Relaxed structures from a DFT study of interstitial Ag in La2O3 (Ia-3)

They can include metastable forms and reference structures, such as a clean host or a free molecule. Learned potentials proposed many of the starting structures, and made any amorphous part.

A periodic cell (AgLa32O48, charge +1), relaxed in r2SCAN with forces of up to 0.15 eV/Å left:
81
Lattice="0 0 -11.3787 0 11.3787 0 11.3787 0 0" pbc="T T T"
O 4.102 1.45 -10.227
O 7.267 4.202 -10.231
O 1.566 7.126 -10.229
O 9.736 9.873 -10.231
O 10.273 1.491 -9.888
O 1.131 4.11 -9.92
O 6.812 7.248 -9.924
O 4.542 9.801 -9.92
O 1.47 10.129 -9.872
O 7.129 1.175 -9.817
O 4.2 4.518 -9.811
O 9.879 6.784 -9.822
La 5.667 2.86 -8.881
La 11.323 8.39 -8.898
La 2.516 5.679 -8.536
La 8.158 5.687 -8.537
Ag 0.309 11.367 -8.539
La 3.296 11.36 -8.54
La 8.735 11.37 -8.545
La 11.335 2.968 -8.186
La 5.679 8.505 -8.204
O 9.881 4.57 -7.267
O 4.205 6.851 -7.278
O 7.13 10.2 -7.263
O 1.473 1.23 -7.212
O 4.534 1.558 -7.168
O 6.81 4.112 -7.166
O 1.125 7.255 -7.165
O 10.275 9.88 -7.195
O 9.732 1.491 -6.854
O 4.109 9.905 -6.852
O 1.561 4.238 -6.846
O 7.263 7.164 -6.848
La 2.858 2.535 -5.683
La 8.485 3.184 -5.692
La 5.669 5.698 -5.686
La 11.356 5.694 -5.664
La 2.808 8.213 -5.704
La 8.536 8.862 -5.71
La 5.676 11.37 -5.671
La 11.3 0.07 -5.537
O 7.255 1.453 -4.528
O 4.091 4.232 -4.532
O 9.767 7.16 -4.538
O 1.548 9.942 -4.539
O 1.175 1.617 -4.206
O 10.192 4.091 -4.234
O 4.493 7.284 -4.242
O 6.859 9.766 -4.25
O 4.22 1.161 -4.106
O 7.12 4.533 -4.103
O 1.444 6.853 -4.112
O 9.886 10.211 -4.083
La 5.674 2.85 -3.174
La 11.368 8.508 -3.183
La 3.151 5.686 -2.855
La 8.838 5.679 -2.859
La 2.526 11.374 -2.852
La 8.159 11.371 -2.845
La 11.368 2.863 -2.523
La 5.677 8.515 -2.538
O 9.89 1.157 -1.626
O 1.448 4.515 -1.594
O 7.126 6.833 -1.602
O 4.223 10.203 -1.599
O 6.854 1.602 -1.46
O 4.491 4.085 -1.47
O 10.19 7.269 -1.477
O 1.175 9.748 -1.498
O 1.544 1.424 -1.166
O 9.77 4.212 -1.165
O 4.095 7.134 -1.175
O 7.25 9.907 -1.175
La 11.297 11.298 -0.166
La 5.677 0 -0.038
La 8.531 2.5 -0.006
La 2.813 3.147 -0.004
La 5.67 5.66 -0.022
La 11.365 5.676 -0.04
La 8.493 8.187 -0.01
La 2.856 8.83 -0.022

A periodic cell (AgLa32O48, charge +3), relaxed in r2SCAN with forces of up to 0.12 eV/Å left:
81
Lattice="0 0 -11.3787 0 11.3787 0 11.3787 0 0" pbc="T T T"
La 2.864 3.175 -11.375
La 5.696 11.367 -11.375
O 9.831 10.04 -10.285
O 4.12 1.472 -10.225
O 7.266 4.27 -10.225
O 1.562 7.157 -10.209
O 10.203 1.666 -9.944
O 1.17 4.09 -9.912
O 4.496 9.754 -9.929
O 1.525 10.307 -9.854
O 7.148 1.198 -9.793
O 4.243 4.578 -9.806
O 7.148 7.586 -9.747
O 9.79 7.18 -9.465
La 5.66 2.855 -8.873
La 0.246 8.621 -8.867
La 8.89 0.18 -8.636
La 3.19 0.034 -8.546
La 2.499 5.655 -8.519
Ag 8.535 8.534 -8.532
La 8.178 5.509 -8.431
La 0.029 2.832 -8.195
La 5.443 8.446 -8.2
O 7.279 9.886 -7.599
O 1.444 1.108 -7.261
O 9.921 4.489 -7.273
O 9.922 9.483 -7.317
O 4.52 1.596 -7.156
O 4.165 6.759 -7.212
O 6.864 4.022 -7.124
O 1.192 7.313 -7.139
O 4.126 9.909 -6.858
O 9.803 1.417 -6.841
O 1.567 4.214 -6.841
O 7.236 7.026 -6.78
La 5.649 0.043 -5.683
La 2.827 2.511 -5.695
La 11.372 5.702 -5.69
La 0.007 0.005 -5.647
La 8.544 3.136 -5.637
La 5.657 5.616 -5.647
La 2.847 8.184 -5.632
La 8.436 8.735 -5.488
O 7.244 1.447 -4.544
O 4.055 4.179 -4.467
O 9.78 7.125 -4.466
O 1.564 9.911 -4.547
O 1.103 1.531 -4.27
O 6.782 9.824 -4.251
O 4.239 1.097 -4.175
O 10.224 4.114 -4.223
O 4.532 7.233 -4.199
O 1.462 6.846 -4.101
O 9.89 10.167 -4.143
O 7.142 4.474 -4.049
La 5.661 2.817 -3.155
La 0.027 8.528 -3.169
La 8.21 0.037 -2.865
La 2.523 11.369 -2.859
La 8.856 5.65 -2.821
La 3.165 5.697 -2.83
La 0.023 2.866 -2.534
La 5.663 8.536 -2.519
O 9.925 1.211 -1.637
O 4.228 10.22 -1.587
O 6.842 1.573 -1.466
O 1.447 4.587 -1.515
O 7.177 6.899 -1.543
O 1.155 9.833 -1.49
O 4.585 4.156 -1.42
O 10.285 7.244 -1.437
O 1.63 1.507 -1.221
O 7.287 9.941 -1.221
O 9.823 4.239 -1.144
O 4.125 7.155 -1.141
La 8.631 8.331 -0.199
La 8.521 2.551 -0.053
La 2.841 8.88 -0.057
La 0.032 0.069 -0.04
La 0.039 5.645 -0.006
La 5.681 5.679 -0.042

A periodic cell (AgLa32O48, charge +3, atomic moments summing to 1.8 μB), relaxed in r2SCAN with forces of up to 0.17 eV/Å left:
81
Lattice="0 0 -11.3787 0 11.3787 0 11.3787 0 0" pbc="T T T"
O 7.247 4.23 -10.279
O 4.112 1.473 -10.234
O 1.6 7.148 -10.202
O 9.648 9.88 -10.052
O 10.2 1.589 -9.927
O 1.179 4.093 -9.922
O 7.036 7.429 -9.888
O 4.491 9.78 -9.949
O 7.138 1.203 -9.79
O 4.232 4.559 -9.83
O 1.466 10.267 -9.836
O 9.885 7.028 -9.644
La 5.652 2.857 -8.885
La 0.216 8.557 -8.837
La 3.174 0.034 -8.559
La 8.249 5.477 -8.57
La 8.835 0.204 -8.515
La 2.529 5.649 -8.524
Ag 8.542 8.53 -8.543
La 5.487 8.505 -8.25
La 0.051 2.825 -8.204
O 7.199 10.032 -7.443
O 1.468 1.123 -7.255
O 9.945 4.479 -7.295
O 4.527 1.587 -7.166
O 6.881 4.093 -7.161
O 4.237 6.795 -7.249
O 10.046 9.63 -7.198
O 1.21 7.282 -7.136
O 7.434 7.18 -7.035
O 4.103 9.912 -6.882
O 9.835 1.453 -6.807
O 1.587 4.208 -6.85
La 5.658 0.018 -5.699
La 2.847 2.508 -5.698
La 8.558 3.161 -5.662
La 5.692 5.647 -5.673
La 0.008 5.681 -5.695
La 2.868 8.19 -5.653
La 0.029 11.377 -5.66
La 8.513 8.819 -5.49
O 7.256 1.456 -4.572
O 4.146 4.228 -4.567
O 9.788 7.125 -4.494
O 1.598 9.91 -4.529
O 4.242 1.125 -4.153
O 1.139 1.541 -4.244
O 10.234 4.101 -4.221
O 4.568 7.248 -4.236
O 6.806 9.827 -4.24
O 7.165 4.515 -4.11
O 1.48 6.839 -4.115
O 9.919 10.193 -4.109
La 5.695 2.836 -3.192
La 0.038 8.517 -3.176
La 8.202 0.042 -2.866
La 3.189 5.686 -2.864
La 8.879 5.641 -2.841
La 2.517 11.374 -2.843
La 0.011 2.846 -2.519
La 5.664 8.544 -2.532
O 9.919 1.167 -1.598
O 1.462 4.556 -1.557
O 7.161 6.869 -1.597
O 4.224 10.222 -1.591
O 6.848 1.581 -1.487
O 4.567 4.14 -1.466
O 10.277 7.234 -1.466
O 1.134 9.813 -1.472
O 4.104 7.153 -1.178
O 7.293 9.938 -1.213
O 1.557 1.454 -1.141
O 9.828 4.225 -1.137
La 8.568 8.242 -0.218
La 2.833 8.871 -0.054
La 0.013 0.034 -0.033
La 5.694 0.005 -0.011
La 8.522 2.523 -0.047
La 2.86 3.174 -0.015
La 0.047 5.662 -0.01
La 5.672 5.682 -0.048

A periodic cell (AgLa32O48, charge -1), relaxed in r2SCAN:
81
Lattice="0 0 -11.3787 0 11.3787 0 11.3787 0 0" pbc="T T T"
La 5.721 11.343 -11.345
O 9.95 9.91 -10.446
O 4.117 1.435 -10.214
O 7.274 4.176 -10.224
O 1.614 7.153 -10.233
O 10.233 1.61 -9.913
O 1.171 4.09 -9.932
O 9.912 6.621 -9.947
O 6.62 7.116 -9.911
O 4.54 9.792 -9.886
O 7.18 1.147 -9.794
O 4.219 4.481 -9.786
O 1.513 10.223 -9.795
La 5.689 2.812 -8.86
La 0.054 8.541 -8.905
La 2.518 5.677 -8.551
La 3.17 0.007 -8.515
La 8.903 0.05 -8.524
La 8.163 5.634 -8.543
Ag 8.537 8.526 -8.535
La -0.001 2.874 -8.206
La 5.638 8.525 -8.162
O 1.47 1.206 -7.28
O 9.886 4.538 -7.274
O 4.177 6.841 -7.273
O 6.835 4.077 -7.154
O 1.15 7.273 -7.182
O 10.447 9.95 -7.158
O 4.515 1.598 -7.135
O 7.154 10.444 -7.116
O 1.569 4.252 -6.851
O 9.793 1.511 -6.841
O 4.077 9.912 -6.834
O 7.118 7.157 -6.619
La 0.011 0.044 -5.677
La 2.841 2.543 -5.681
La 8.516 3.17 -5.679
La 5.645 5.677 -5.676
La 11.344 5.723 -5.723
La 2.814 8.205 -5.688
La 5.677 0.01 -5.644
La 8.526 8.903 -5.637
O 7.279 1.47 -4.483
O 4.069 4.219 -4.49
O 9.793 7.181 -4.537
O 1.599 9.93 -4.516
O 10.214 4.118 -4.251
O 1.196 1.621 -4.218
O 4.482 7.28 -4.218
O 6.843 9.793 -4.177
O 4.219 1.199 -4.067
O 7.136 4.516 -4.089
O 1.436 6.851 -4.117
O 9.912 10.233 -4.076
La 0.009 8.551 -3.171
La 5.683 2.843 -3.145
La 8.861 5.687 -2.874
La 2.542 0.007 -2.844
La 8.205 0.001 -2.814
La 3.144 5.68 -2.846
La 0.005 2.846 -2.542
La 5.679 8.514 -2.518
O 9.93 1.173 -1.598
O 1.469 4.491 -1.62
O 7.154 6.833 -1.612
O 4.252 10.214 -1.572
O 4.491 4.068 -1.469
O 10.225 7.273 -1.512
O 1.208 9.785 -1.471
O 6.853 1.571 -1.435
O 1.621 1.47 -1.198
O 9.786 4.219 -1.204
O 4.09 7.135 -1.174
O 7.274 9.885 -1.151
La 8.542 8.164 -0.056
La 0.044 0.011 -0.013
La 8.552 2.517 -0.006
La 2.845 3.146 -0.005
La 5.678 5.645 -0.01
La 0.01 5.677 -0.043
La 2.877 8.86 -0.002

A periodic cell (AgLa32O48, charge -3), relaxed in r2SCAN with forces of up to 0.18 eV/Å left:
81
Lattice="0 0 -11.3787 0 11.3787 0 11.3787 0 0" pbc="T T T"
La 2.86 8.857 -11.373
La 5.785 11.277 -11.271
O 10.017 9.866 -10.515
O 4.126 1.426 -10.191
O 7.278 4.18 -10.24
O 1.616 7.135 -10.241
O 9.852 6.546 -10.027
O 10.237 1.612 -9.933
O 1.185 4.063 -9.94
O 4.467 9.778 -9.875
O 7.189 1.22 -9.784
O 4.214 4.462 -9.796
O 6.526 7.033 -9.845
O 1.508 10.248 -9.803
La 5.696 2.822 -8.861
La 0.021 8.505 -8.861
La 8.875 0.007 -8.567
La 2.535 5.678 -8.556
La 3.154 0.01 -8.515
La 8.195 5.672 -8.498
Ag 8.545 8.521 -8.521
La 11.375 2.86 -8.209
La 5.67 8.558 -8.205
O 1.476 1.222 -7.27
O 9.88 4.462 -7.283
O 4.179 6.814 -7.264
O 1.222 7.286 -7.191
O 10.542 10.036 -7.223
O 4.503 1.624 -7.127
O 6.83 4.073 -7.134
O 7.217 10.516 -7.04
O 1.56 4.264 -6.879
O 9.79 1.509 -6.826
O 4.071 9.935 -6.828
O 7.048 7.204 -6.553
La 11.275 5.788 -5.793
La 0.005 0.06 -5.669
La 2.828 2.565 -5.685
La 8.513 3.161 -5.674
La 5.639 5.674 -5.678
La 2.831 8.211 -5.696
La 8.556 8.865 -5.664
La 5.673 0.007 -5.643
O 7.271 1.475 -4.468
O 4.064 4.211 -4.478
O 9.779 7.191 -4.466
O 1.618 9.941 -4.509
O 10.191 4.13 -4.257
O 1.208 1.629 -4.214
O 4.469 7.271 -4.211
O 6.817 9.793 -4.18
O 4.212 1.21 -4.068
O 7.122 4.505 -4.062
O 1.432 6.87 -4.13
O 9.928 10.239 -4.075
La 0.013 8.552 -3.16
La 5.681 2.828 -3.123
La 3.123 5.681 -2.857
La 8.857 5.696 -2.862
La 2.567 0.006 -2.833
La 8.207 11.373 -2.826
La 0.006 2.862 -2.562
La 5.678 8.51 -2.528
O 9.941 1.184 -1.625
O 1.476 4.479 -1.624
O 7.14 6.828 -1.609
O 4.259 10.195 -1.562
O 4.478 4.058 -1.475
O 10.25 7.273 -1.505
O 1.219 9.794 -1.478
O 6.875 1.557 -1.427
O 1.625 1.476 -1.214
O 9.792 4.214 -1.22
O 4.069 7.126 -1.182
O 7.288 9.877 -1.218
La 0.052 0.017 -0.012
La 8.553 2.529 -0.01
La 2.857 3.125 -0.006
La 5.681 5.628 -0.021
La 0.016 5.676 -0.046
La 8.507 8.204 -0.016

A periodic cell (AgLa32O48, charge -2, atomic moments summing to 0.4 μB), relaxed in r2SCAN:
81
Lattice="0 0 -11.3787 0 11.3787 0 11.3787 0 0" pbc="T T T"
La 2.867 8.86 -11.374
La 5.759 11.306 -11.308
O 9.988 9.883 -10.477
O 4.127 1.43 -10.206
O 7.272 4.176 -10.24
O 1.614 7.144 -10.234
O 9.883 6.59 -9.989
O 10.233 1.61 -9.922
O 1.176 4.078 -9.935
O 6.586 7.075 -9.88
O 4.502 9.786 -9.881
O 7.185 1.185 -9.788
O 4.217 4.473 -9.792
O 1.512 10.239 -9.797
La 5.695 2.82 -8.861
La 0.036 8.528 -8.882
La 2.525 5.676 -8.552
La 3.164 0.01 -8.514
La 8.884 0.033 -8.539
La 8.183 5.652 -8.529
Ag 8.536 8.53 -8.532
La 11.373 2.867 -8.205
La 5.655 8.538 -8.185
O 1.472 1.214 -7.275
O 9.881 4.501 -7.279
O 4.178 6.826 -7.271
O 1.187 7.279 -7.186
O 10.482 9.991 -7.187
O 4.513 1.609 -7.131
O 6.834 4.077 -7.144
O 7.183 10.476 -7.078
O 1.563 4.257 -6.86
O 9.794 1.512 -6.827
O 4.076 9.92 -6.833
O 7.079 7.183 -6.589
La 11.307 5.76 -5.76
La 0.006 0.047 -5.675
La 2.838 2.551 -5.682
La 8.515 3.164 -5.677
La 5.642 5.676 -5.68
La 2.822 8.206 -5.694
La 8.539 8.883 -5.654
La 5.676 0.006 -5.641
O 7.275 1.472 -4.474
O 4.065 4.218 -4.485
O 9.785 7.185 -4.5
O 1.609 9.934 -4.512
O 10.206 4.126 -4.256
O 1.202 1.625 -4.218
O 4.475 7.275 -4.215
O 6.827 9.793 -4.177
O 4.218 1.203 -4.064
O 7.132 4.511 -4.077
O 1.431 6.858 -4.125
O 9.921 10.233 -4.077
La 0.011 8.552 -3.165
La 5.682 2.837 -3.135
La 3.136 5.681 -2.85
La 8.861 5.693 -2.866
La 2.552 0.006 -2.839
La 8.205 11.372 -2.822
La 0.005 2.851 -2.551
La 5.677 8.514 -2.523
O 9.934 1.176 -1.611
O 1.471 4.485 -1.624
O 7.146 6.832 -1.612
O 4.257 10.208 -1.564
O 4.486 4.063 -1.47
O 10.24 7.272 -1.512
O 1.214 9.79 -1.473
O 6.861 1.562 -1.431
O 1.625 1.47 -1.204
O 9.791 4.216 -1.213
O 4.08 7.132 -1.177
O 7.281 9.88 -1.187
La 0.047 0.012 -0.009
La 8.552 2.523 -0.01
La 2.85 3.136 -0.005
La 5.682 5.641 -0.013
La 0.012 5.681 -0.046
La 8.529 8.183 -0.035

A periodic cell (AgLa32O48, atomic moments summing to 0.7 μB), relaxed in r2SCAN:
81
Lattice="0 0 -11.3787 0 11.3787 0 11.3787 0 0" pbc="T T T"
La 5.709 11.356 -11.358
O 9.868 9.931 -10.307
O 4.113 1.449 -10.22
O 7.265 4.195 -10.231
O 1.614 7.153 -10.224
O 10.224 1.611 -9.912
O 1.17 4.098 -9.922
O 9.932 6.761 -9.867
O 6.76 7.197 -9.932
O 4.524 9.79 -9.903
O 7.163 1.164 -9.791
O 4.226 4.513 -9.794
O 1.494 10.23 -9.803
La 5.675 2.825 -8.866
La 0.091 8.539 -8.886
La 3.171 0.013 -8.527
La 8.885 0.088 -8.527
La 8.181 5.598 -8.54
La 2.518 5.673 -8.54
Ag 8.536 8.53 -8.534
La 0.013 2.862 -8.2
La 5.601 8.528 -8.182
O 1.464 1.174 -7.272
O 9.902 4.522 -7.276
O 4.196 6.836 -7.266
O 6.843 4.076 -7.154
O 1.167 7.276 -7.164
O 7.135 10.306 -7.198
O 4.519 1.59 -7.144
O 10.307 9.868 -7.135
O 9.801 1.492 -6.836
O 1.576 4.238 -6.847
O 7.199 7.135 -6.76
O 4.076 9.912 -6.843
La 0.009 0.014 -5.678
La 5.678 0.008 -5.672
La 2.841 2.525 -5.681
La 8.527 3.169 -5.674
La 5.673 5.678 -5.679
La 11.358 5.709 -5.709
La 2.826 8.201 -5.674
La 8.528 8.885 -5.6
O 7.272 1.463 -4.513
O 4.091 4.22 -4.513
O 9.79 7.163 -4.522
O 1.591 9.921 -4.518
O 1.174 1.597 -4.219
O 10.219 4.112 -4.238
O 4.514 7.272 -4.224
O 6.836 9.8 -4.195
O 4.22 1.175 -4.09
O 7.144 4.518 -4.097
O 1.45 6.847 -4.112
O 9.913 10.223 -4.075
La 5.682 2.84 -3.161
La 0.014 8.539 -3.171
La 8.866 5.674 -2.861
La 2.526 0.007 -2.842
La 8.201 0.013 -2.826
La 3.162 5.68 -2.848
La 0.005 2.847 -2.525
La 5.674 8.527 -2.518
O 9.921 1.17 -1.591
O 1.468 4.513 -1.597
O 7.154 6.843 -1.613
O 4.238 10.219 -1.577
O 4.513 4.091 -1.468
O 10.23 7.265 -1.493
O 1.176 9.793 -1.464
O 6.848 1.575 -1.45
O 1.598 1.468 -1.176
O 9.793 4.225 -1.174
O 4.098 7.144 -1.171
O 7.276 9.902 -1.166
La 8.539 8.181 -0.089
La 0.016 0.01 -0.01
La 8.54 2.517 -0.012
La 2.847 3.163 -0.006
La 0.009 5.679 -0.015
La 5.68 5.673 -0.01
La 2.864 8.865 -0.014

A periodic cell (AgLa32O48, charge +2, atomic moments summing to 0.9 μB), relaxed in r2SCAN with forces of up to 0.13 eV/Å left:
81
Lattice="0 0 -11.3787 0 11.3787 0 11.3787 0 0" pbc="T T T"
La 0.021 5.666 -11.365
O 4.107 1.474 -10.228
O 7.263 4.243 -10.233
O 1.588 7.153 -10.211
O 9.803 9.999 -10.25
O 10.205 1.644 -9.928
O 1.166 4.097 -9.907
O 4.502 9.774 -9.926
O 7.146 1.191 -9.793
O 4.239 4.568 -9.802
O 7.022 7.433 -9.839
O 1.501 10.28 -9.839
O 9.863 7.043 -9.624
La 5.658 2.849 -8.878
La 0.187 8.586 -8.868
La 8.877 0.154 -8.586
La 3.181 0.027 -8.545
La 8.191 5.533 -8.48
La 2.508 5.66 -8.52
Ag 8.534 8.532 -8.534
La 0.029 2.837 -8.19
La 5.501 8.479 -8.198
O 7.204 10.023 -7.443
O 1.449 1.119 -7.265
O 9.923 4.497 -7.274
O 4.523 1.59 -7.159
O 4.187 6.786 -7.225
O 10.045 9.632 -7.228
O 6.862 4.043 -7.14
O 1.186 7.292 -7.141
O 4.101 9.913 -6.854
O 9.804 1.445 -6.834
O 1.579 4.213 -6.839
O 7.264 7.066 -6.817
La 5.67 0.022 -5.702
La 2.832 2.499 -5.688
La 5.677 5.64 -5.661
La 11.377 5.69 -5.688
La 11.376 11.368 -5.67
La 8.545 3.155 -5.647
La 2.845 8.191 -5.646
La 8.476 8.791 -5.521
O 7.255 1.452 -4.548
O 4.075 4.193 -4.492
O 9.791 7.132 -4.486
O 1.565 9.908 -4.539
O 1.116 1.539 -4.255
O 4.239 1.11 -4.157
O 10.228 4.108 -4.217
O 4.535 7.244 -4.211
O 6.803 9.824 -4.237
O 7.147 4.491 -4.071
O 1.467 6.84 -4.104
O 9.904 10.185 -4.108
La 5.669 2.83 -3.17
La 0.026 8.521 -3.165
La 8.205 0.033 -2.855
La 2.514 11.375 -2.857
La 3.175 5.69 -2.83
La 8.863 5.655 -2.835
La 0.02 2.855 -2.517
La 5.663 8.543 -2.523
O 9.921 1.195 -1.616
O 7.164 6.881 -1.579
O 4.223 10.226 -1.584
O 6.84 1.578 -1.471
O 1.448 4.576 -1.531
O 10.265 7.243 -1.451
O 1.152 9.821 -1.478
O 4.572 4.147 -1.433
O 1.613 1.493 -1.195
O 7.277 9.935 -1.204
O 9.814 4.236 -1.141
O 4.122 7.16 -1.149
La 8.591 8.275 -0.167
La 0.012 0.045 -0.026
La 8.522 2.535 -0.042
La 2.857 3.189 -0.001
La 5.689 5.698 -0.019
La 2.842 8.877 -0.042
La 5.69 11.377 0.001

A periodic cell (AgLa32O48, charge +2, atomic moments summing to 0.9 μB), relaxed in r2SCAN with forces of up to 0.15 eV/Å left:
81
Lattice="0 0 -11.3787 0 11.3787 0 11.3787 0 0" pbc="T T T"
La 2.841 3.157 -11.369
La 11.373 11.351 -11.373
La 5.684 0.007 -11.343
La 8.536 2.5 -11.335
La 0.001 5.669 -11.344
La 2.837 8.847 -11.329
La 8.525 8.218 -11.221
O 4.103 1.454 -10.203
O 7.253 4.217 -10.239
O 1.579 7.132 -10.194
O 9.786 9.905 -10.174
O 10.222 1.556 -9.899
O 1.154 4.088 -9.907
O 6.816 7.227 -9.934
O 4.528 9.791 -9.903
O 7.147 1.16 -9.761
O 4.248 4.558 -9.838
O 9.907 6.853 -9.754
O 1.46 10.203 -9.785
La 5.673 2.831 -8.858
La 0.024 8.523 -8.837
La 8.865 0.01 -8.522
La 8.197 5.632 -8.536
La 2.51 5.658 -8.527
La 3.168 11.358 -8.526
La 0.008 2.807 -8.191
La 5.651 8.499 -8.218
O 9.911 4.479 -7.287
O 4.22 6.815 -7.266
O 7.154 10.165 -7.296
O 1.436 1.081 -7.209
O 6.833 4.087 -7.152
O 1.144 7.224 -7.151
O 4.526 1.547 -7.139
O 10.239 9.791 -7.122
O 7.271 7.116 -6.884
O 4.097 9.886 -6.852
O 9.803 1.423 -6.812
O 1.573 4.187 -6.843
La 8.532 8.801 -5.847
La 2.843 2.487 -5.678
La 8.515 3.136 -5.716
La 11.373 5.632 -5.703
La 5.686 5.67 -5.677
La 2.833 8.167 -5.722
La 5.679 11.35 -5.712
La 0.018 11.367 -5.675
O 7.243 1.445 -4.549
O 4.103 4.196 -4.529
O 9.75 7.081 -4.471
O 1.568 9.88 -4.504
O 1.155 1.543 -4.215
O 10.211 4.03 -4.232
O 4.488 7.263 -4.232
O 6.904 9.714 -4.227
O 4.222 1.103 -4.113
O 7.143 4.475 -4.086
O 1.481 6.767 -4.134
O 9.808 9.963 -3.887
La 5.647 2.818 -3.179
La 0.172 8.438 -3.126
La 8.884 5.486 -2.852
Ag 8.521 8.499 -2.86
La 8.179 0.14 -2.814
La 3.172 5.638 -2.842
La 2.504 11.377 -2.819
La 0.034 2.816 -2.498
La 5.504 8.572 -2.535
O 7.248 7.047 -1.793
O 9.918 1.162 -1.584
O 1.455 4.526 -1.559
O 4.527 4.087 -1.461
O 4.197 10.248 -1.534
O 6.846 1.601 -1.444
O 10.162 7.296 -1.433
O 1.186 9.755 -1.437
O 4.108 7.139 -1.166
O 7.302 9.941 -1.187
O 1.578 1.447 -1.141
O 9.819 4.183 -1.118
La 5.662 5.65 -0.006

A periodic cell (AgLa32O48, charge +1), relaxed in r2SCAN with forces of up to 0.16 eV/Å left:
81
Lattice="0 0 -11.3787 0 11.3787 0 11.3787 0 0" pbc="T T T"
La 5.69 0 -11.364
La 11.359 0.012 -11.365
La 8.558 2.539 -11.37
La 2.821 3.211 -11.37
La 0.021 5.728 -11.356
La 5.679 5.752 -11.375
La 8.545 8.248 -11.371
La 2.828 8.882 -11.364
O 4.114 1.497 -10.231
O 7.257 4.253 -10.236
O 1.604 7.172 -10.178
O 9.779 9.948 -10.185
O 10.212 1.606 -9.897
O 1.17 4.138 -9.89
O 6.857 7.311 -9.913
O 4.516 9.816 -9.911
O 7.153 1.187 -9.805
O 4.228 4.56 -9.803
O 9.924 6.881 -9.786
O 1.448 10.242 -9.783
La 5.692 2.87 -8.997
La 11.377 8.559 -8.846
La 3.149 0.013 -8.548
La 8.842 0.034 -8.506
La 2.539 5.708 -8.494
La 8.226 5.733 -8.547
La 11.366 2.877 -8.206
La 5.687 8.572 -8.217
O 1.438 1.183 -7.256
O 9.925 4.564 -7.257
O 4.452 1.548 -7.165
O 6.928 4.196 -7.172
O 4.263 6.883 -7.235
O 7.12 10.256 -7.241
O 1.167 7.3 -7.139
O 10.207 9.818 -7.14
O 7.318 7.218 -6.867
O 4.067 9.925 -6.861
O 9.798 1.491 -6.825
O 1.564 4.248 -6.817
Ag 5.588 2.974 -6.013
La 11.377 5.745 -5.675
La 2.821 8.234 -5.684
La 8.548 8.901 -5.676
La 11.358 11.377 -5.679
La 2.681 2.507 -5.64
La 8.642 3.224 -5.643
La 5.775 5.909 -5.605
La 5.627 11.283 -5.623
O 7.193 1.524 -4.572
O 4.188 4.231 -4.59
O 9.785 7.187 -4.51
O 1.581 9.938 -4.508
O 1.093 1.589 -4.189
O 10.264 4.145 -4.197
O 4.523 7.339 -4.2
O 6.843 9.798 -4.202
O 4.184 1.19 -4.05
O 7.188 4.563 -4.059
O 1.466 6.873 -4.086
O 9.907 10.249 -4.084
La 5.69 2.871 -3.054
La 11.375 8.558 -3.15
La 2.497 0.018 -2.804
La 8.203 0.034 -2.849
La 3.175 5.713 -2.846
La 8.877 5.725 -2.809
La 11.371 2.874 -2.469
La 5.689 8.565 -2.47
O 9.897 1.18 -1.576
O 1.476 4.565 -1.578
O 7.152 6.886 -1.567
O 4.225 10.239 -1.564
O 6.861 1.596 -1.443
O 4.511 4.153 -1.448
O 10.226 7.306 -1.436
O 1.149 9.808 -1.437
O 4.073 7.17 -1.17
O 7.291 9.959 -1.168
O 1.568 1.49 -1.128
O 9.809 4.257 -1.125

A periodic cell (AgLa32O48, atomic moments summing to 0.7 μB), relaxed in r2SCAN with forces of up to 0.10 eV/Å left:
81
Lattice="0 0 -11.3787 0 11.3787 0 11.3787 0 0" pbc="T T T"
La 11.372 0.01 -11.371
La 8.579 2.576 -11.362
La 5.699 5.678 -11.376
La 5.751 0.008 -11.323
O 4.125 1.463 -10.244
O 7.296 4.264 -10.206
O 1.582 7.151 -10.22
O 9.803 9.92 -10.221
O 10.25 1.584 -9.908
O 1.179 4.106 -9.941
O 6.855 7.291 -9.932
O 4.532 9.807 -9.932
O 7.163 1.181 -9.782
O 4.227 4.538 -9.812
O 9.931 6.856 -9.801
O 1.463 10.215 -9.801
La 5.697 2.881 -8.894
La 11.377 8.54 -8.868
La 3.162 0.016 -8.571
La 8.89 0.016 -8.559
La 2.522 5.704 -8.552
La 8.214 5.721 -8.536
La 0.006 2.87 -8.229
La 5.684 8.538 -8.232
O 1.456 1.18 -7.309
O 9.93 4.56 -7.304
O 4.225 6.873 -7.291
O 7.16 10.231 -7.333
O 4.514 1.634 -7.226
O 6.851 4.123 -7.169
O 1.185 7.314 -7.16
O 10.204 9.8 -7.165
O 9.793 1.487 -6.879
O 1.574 4.269 -6.879
O 7.272 7.18 -6.862
O 4.123 9.957 -6.881
La 5.748 0.085 -5.865
La 11.361 0.017 -5.731
La 2.82 2.547 -5.734
La 8.555 3.214 -5.715
La 0.004 5.728 -5.722
La 5.688 5.707 -5.72
La 2.865 8.241 -5.695
La 8.512 8.891 -5.692
O 7.329 1.515 -4.589
O 4.11 4.254 -4.554
O 9.782 7.179 -4.552
O 1.552 9.93 -4.561
O 4.093 1.209 -4.299
O 6.804 9.817 -4.259
O 1.102 1.596 -4.247
O 10.237 4.145 -4.247
O 4.539 7.276 -4.232
O 7.162 4.579 -4.13
O 1.467 6.873 -4.129
O 9.908 10.239 -4.131
La 5.722 2.924 -3.188
La 11.36 8.543 -3.204
La 2.367 0.022 -2.861
La 3.166 5.694 -2.868
La 8.884 5.702 -2.863
Ag 5.299 11.369 -2.888
La 8.266 0.061 -2.842
La 11.376 2.883 -2.53
La 5.718 8.431 -2.507
O 9.957 1.19 -1.584
O 1.477 4.543 -1.599
O 7.175 6.819 -1.58
O 4.1 10.035 -1.578
O 4.538 4.12 -1.493
O 10.236 7.278 -1.483
O 1.102 9.811 -1.48
O 6.997 1.764 -1.437
O 1.557 1.484 -1.168
O 9.819 4.26 -1.178
O 4.116 7.111 -1.159
O 7.328 9.925 -1.129
La 2.866 3.166 -0.034
La 0.018 5.701 -0.009
La 8.559 8.209 -0.009
La 2.829 8.852 -0.009
